| Compound | Space group | System | Functional | Remark | Result | experimental value |
|---|---|---|---|---|---|---|
| SnTiS2Se2 | - | free-standing 2D crystal | DFT (PBEsol) | doubtful | electron work function 5.83 eV | - |
| orthorhombic VTaO5 | Pmc2_1 | - | PBEsol+U | - | atomic volume 15.7 Å^3/atom | VTaO5 (Pnma): volume = 16.19 Å³/atom (diffraction) |
| monoclinic MoPdSe4 | P2/m | on the lattice of PtMoSe4 | r²SCAN+rVV10 | - | calculated Eg 0.00 eV | - |
| rhombohedral SnTe | R-3m | on the lattice of GeTe | DFT (PBEsol) | - | isotropic shear modulus μ (Hill approximation) 31.86 GPa; Hill Young's modulus EH 85.68 GPa; νH 0.345; polycrystalline longitudinal elastic wave velocity vl 4.153 km s⁻¹; S-wave velocity of the polycrystalline material 2.022 km s⁻¹; Debye temperature ΘD from the average sound velocity 227.6 K | unstrained SnTe (Fm-3m): shear modulus = 20.8 GPa (isotropic average of measured elastic constants), Young's modulus = 51.2 GPa (ultrasonic pulse echo), Poisson's ratio = 0.267 (isotropic average of measured elastic constants), longitudinal speed of sound = 3.23 km/s (298 K), transverse speed of sound = 1750 m/s (ultrasonic pulse echo); unstrained SnTe (rock salt, Fm-3m): Debye temperature = 150 K (300 K) |
| tetragonal SnHfPb2O6 | P4/mmm | - | MACE-MPA-0 (machine-learned potential) | - | c44 70.69 GPa | - |
| rhombohedral ZnGePAs | R3m | - | DFT (PBE) | - | volumetric mass density 4.546 g cm⁻³; average distance from each atom to its closest neighbor 2.410 Å; lattice parameter along the a axis 3.992 Å; unit-cell edge length c 19.37 Å; Ge-site bond length averaged over the 4 nearest neighbours 2.472 Å | - |
| tetragonal Fe2As | P4/nmm | - | DFT (r2SCAN) | - | magnetic moment per atom 1.65 μB/atom | - |
| trigonal PbBrI | P3m1 | +1.6% biaxial strain in the (0001) plane, other dimensions held | DFT-LDA | - | strain energy 3.090 meV/atom; average in-plane normal stress (+ tensile, − compressive) 0.848 GPa | - |
| sulvanite-type NbCu3Se4 | - | - | PBE+D3(BJ)-ATM | without LO-TO splitting | ω_max(Γ) 310 cm⁻¹ | - |
| cubic Co | I-43m | - | DFT (r2SCAN) | - | average DOS within approximately ±0.4 eV of the Fermi level 0.877 states/eV per atom; spin polarisation in the vicinity of the Fermi level -72.70 %; largest atomic spin magnetic moment 2.053 μB | Co (phase not stated): ordered moment = 1.71 μB (for Co, spin moment, 3d plus 4s, neutron diffraction) |
| orthorhombic InSc2YN4 | Pmm2 | -2% biaxial strain in the (001) plane | DFT (r2SCAN) | - | calculated Eg 1.03 eV | - |
| ordered Sn0.5Ge0.5SSe | - | free-standing 2D crystal, +2% uniaxial strain along a shortest lattice vector | MACE-MPA-0 (machine-learned potential) | - | strain energy 2.489 meV/atom; uniaxial membrane stress (negative in compression) 1.001 N/m | - |
| hexagonal Fe4Zr3Sb2 | P-62m | - | DFT (PBEsol) | - | lattice parameter along the a axis 6.561 Å; unit-cell edge length c 3.937 Å; volumetric mass density 8.377 g cm⁻³; average distance from each atom to its closest neighbor 2.482 Å; shortest Fe–X distance (X in the first shell) 2.417 Å; distance from iron to the furthest atom in its first coordination sphere 2.896 Å | - |
| monoclinic ordered Hf0.25Zr0.75O2 | C2/m | at 16 GPa | rSCAN | - | calculated Eg 4.05 eV | - |
| orthorhombic HgCu4Zr4Ge | Cmmm | +1% biaxial strain in the (010) plane | DFT (PBEsol) | - | lattice parameter along the a axis 4.186 Å; b-axis length 12.99 Å; unit-cell edge length c 6.215 Å; volumetric mass density 8.769 g cm⁻³; average distance from each atom to its closest neighbor 2.606 Å; shortest Zr–X distance (X in the first shell) 2.753 Å | - |
| Hf2PtS2Se4 | P3m1 | - | PET-OMAD-S (machine-learned potential) | doubtful: it includes the strain energy of another functional's geometry | formation enthalpy -1.06 eV per atom | - |
| HfC | Fm-3m | on the lattice of TiC | DFT (PBE) | without LO-TO splitting | ω_max(Γ) 606 cm⁻¹ | - |
| trigonal CuAgCo | P3m1 | - | DFT (r2SCAN) | - | average DOS within approximately ±0.4 eV of the Fermi level 0.542 states/eV per atom; largest atomic spin magnetic moment 2.043 μB | - |
| cubic Fe4NiMgO8 | F-43m | - | DFT (PBEsol) | doubtful | average DOS within approximately ±0.4 eV of the Fermi level 0.793 states/eV per atom; spin polarisation in the vicinity of the Fermi level -94.07 % | - |
| monoclinic MoTaZrSi6 | P2 | - | DFT (PBEsol) | - | average DOS within approximately ±0.2 eV of the Fermi level 0.303 states/eV per atom | - |
| K3BiO3 | P213 | - | DFT (PBEsol) | - | lattice parameter along the a axis 8.346 Å; volumetric mass density 4.276 g cm⁻³; average distance from each atom to its closest neighbor 2.330 Å; shortest O–X distance (X in the first shell) 2.064 Å; distance from oxygen to the furthest atom in its first coordination sphere 2.064 Å | - |
| monoclinic Sn2Lu2O7 | C2/m | - | SevenNet-l3i5 (machine-learned potential) | without LO-TO splitting | ω_max(Γ) 863 cm⁻¹ | - |
| Te | C2/m | - | DFT (r2SCAN) | - | average Fermi velocity 5.567 10⁵ m/s | - |
| rock-salt NaF | Fm-3m | -2% biaxial strain in the (001) plane | GLLB-SC | - | calculated Eg 12.70 eV | unstrained NaF (NaCl structure, Fm-3m): band gap = 11.6 eV |